Formula; Symmetry; Case; expt.; Functional; Remark; Result
SnGeSi2O8; C2; +2% uniaxial strain along [100], other dimensions held; -; GGA-PBE; -; electron effective mass 0.62 electron masses
HfSeTe; -; 2D sheet; -; GGA-PBE; -; "mean distance to the nearest neighbour 2.750 Å; height between the outermost atoms 3.621 Å; lattice constant a 3.876 Å; lattice constant b 6.708 Å; mean distance from the Hf site to its 8 nearest neighbours 3.039 Å"
Mo3ReS4Se4; Pm; -2.4% biaxial strain in the (001) plane; -; r2SCAN+D3(BJ); -; "density of states within about 0.4 eV of the Fermi level 0.212 states/eV per atom; energy relative to the unstrained cell 15.17 meV/atom; mean in-plane stress, positive in tension -5.478 GPa"
B4 MgO; -; +2% biaxial strain in the (11-20) plane; unstrained MgO (Fm-3m): band gap = 7.8 eV; PBE0@PBE; -; computed band gap 5.75 eV
ordered In0.5Ga0.5Bi; R3m; on the lattice of InGaSb2; -; GGA-PBE; -; computed band gap 0.00 eV
ordered Hf0.5Ti0.5S3; -; 2D sheet, -1% biaxial strain in its plane; -; GGA-PBEsol; -; "mean distance to the nearest neighbour 2.294 Å; height between the outermost atoms 5.786 Å; shortest distance from Ti to its first shell of neighbours 2.475 Å; longest distance from Ti to its first shell of neighbours 2.607 Å"
MnZn2SiO5; P4/nmm; -; -; PBE+U; -; magnetic moment 0.56 μB per atom
PdNi3Ge2Si2; Pm; +1% biaxial strain in the (001) plane; -; GGA-PBE; -; "longest distance from Si to its first shell of neighbours 2.903 Å; strain normal to the (001) plane -1.151 %"
GdGa2AlO6; R3; on the lattice of InGa2AlO6; -; GGA-PBEsol; -; "mean distance to the nearest neighbour 1.936 Å; mean distance from the Gd site to its 6 nearest neighbours 2.306 Å"
Ga2AlN3; P63mc; -; Ga2AlN3 (alloy, P63mc): band gap = 4.09 eV (film, photoluminescence peak); HSE; -; computed smallest direct gap 3.840 eV
ordered CrSe0.5Te0.5; Amm2; -; -; DFT-LDA; doubtful: it includes the strain energy of another functional's geometry; formation energy -0.05 eV per atom
y-Y2Si2O7; -; -; volume = 12.79 Å³/atom (diffraction); GGA-PBEsol; -; volume 12.7 Å³ per atom
Sn9C; Cm; -; -; GGA-PBEsol; -; "density 5.961 g/cm³; mean distance to the nearest neighbour 2.580 Å; lattice constant a 14.54 Å; lattice constant b 4.380 Å; lattice constant c 10.83 Å; β of the conventional cell 119.2 °"
cubic ReO3; -; -; -; TPSS; doubtful; density of states within about 0.2 eV of the Fermi level 0.226 states/eV per atom
GaPO4; C2221; -0.8% uniaxial strain along [010]; unstrained GaPO4 (C2221): volume = 13.89 Å³/atom (diffraction); GGA-PBEsol; -; volume 14.2 Å³ per atom
BaH2; P42/mnm; -; BaH2 (Pnma): volume = 18.54 Å³/atom (diffraction); r²SCAN; -; volume 25.1 Å³ per atom
La4CuInO8; C2/m; -; -; SevenNet-0 (machine-learned potential); -; lowest optical phonon at the zone centre (negative if imaginary) -117.0 cm⁻¹
InGa2Al2P5; R3m; +3% biaxial strain in the (11-20) plane, other dimensions held; -; PET-MAD-S 1.6 (machine-learned potential); -; "energy relative to the unstrained cell 21.29 meV/atom; mean in-plane stress, positive in tension 4.970 GPa"
Sn3TeSe5; P3m1; on the lattice of Pt3TeSe5; -; DFT-LDA; -; density of states within about 0.2 eV of the Fermi level 0.303 states/eV per atom
Cu2Co2AsSb; P4mm; -; -; DFT-LDA; -; computed band gap 0.00 eV
Zn4InScO7; P63/mmc; -; -; SevenNet-l3i5 (machine-learned potential); without LO-TO splitting; highest zone-center phonon 627 cm⁻¹
ordered Hf0.5Zr0.5N; P-6m2; -; -; PET-MAD-S 1.6 (machine-learned potential); -; "shear modulus (Hill average) 172.8 GPa; Young's modulus (Hill average) 412.4 GPa; elastic constant C11 463.9 GPa; elastic constant C12 87.05 GPa; elastic constant C13 101.0 GPa; elastic constant C33 517.4 GPa"
Ti2Ga; P63/mmc; -; formation enthalpy = -117 kJ/mol (give or take 0.015, by high-temperature direct synthesis calorimetry); revPBE; -; formation energy -0.38 eV per atom
CoAl; P-6m2; -; -; GGA-PBEsol; -; "density of states within about 0.2 eV of the Fermi level 0.663 states/eV per atom; mean Fermi velocity 4.413 10⁵ m/s; spin polarisation near the Fermi level -8.57 %; largest spin moment on one atom 0.582 μB"
HfTi2Cr2N5; R3m; -; -; GGA-PBE; -; "density of states within about 0.2 eV of the Fermi level 0.359 states/eV per atom; spin polarisation near the Fermi level -19.57 %; largest spin moment on one atom 2.295 μB"
GeS2; Ibam; on the lattice of SiS2; -; r2SCAN+D3(BJ); without LO-TO splitting; highest zone-center phonon 474 cm⁻¹
cubic perovskite KTaO3; -; -3.6% biaxial strain in the (001) plane; unstrained KTaO3 (Pm-3m): smallest direct gap = 4.35 eV (single crystal, spectroscopic ellipsometry); GGA-PBEsol; -; computed smallest direct gap 2.692 eV
beta-Sn; I41/amd; at 1 GPa; -; GGA-PBEsol; -; "resistivity times mean free path, ρλ (in the basal plane) 7.721 10⁻¹⁶ Ω m²; resistivity times mean free path, ρλ (along c) 9.073 10⁻¹⁶ Ω m²"
CaZn2P2; P-3m1; -1% biaxial strain in the (0001) plane; -; GGA-PBEsol; without LO-TO splitting; highest zone-center phonon 302 cm⁻¹
monoclinic ZrO2; P21/c; +1.5% biaxial strain in the (001) plane; -; GGA-PBEsol; -; "energy relative to the unstrained cell 6.218 meV/atom; mean in-plane stress, positive in tension 5.713 GPa"
ordered Sn0.125Si0.875; P3m1; -; -; LAK; doubtful: the gap is so narrow that the bands may be crossed or inverted; computed band gap 0.12 eV
IrInAs; F-43m; -; -; TPSS; -; "density of states within about 0.2 eV of the Fermi level 0.502 states/eV per atom; mean Fermi velocity 6.065 10⁵ m/s"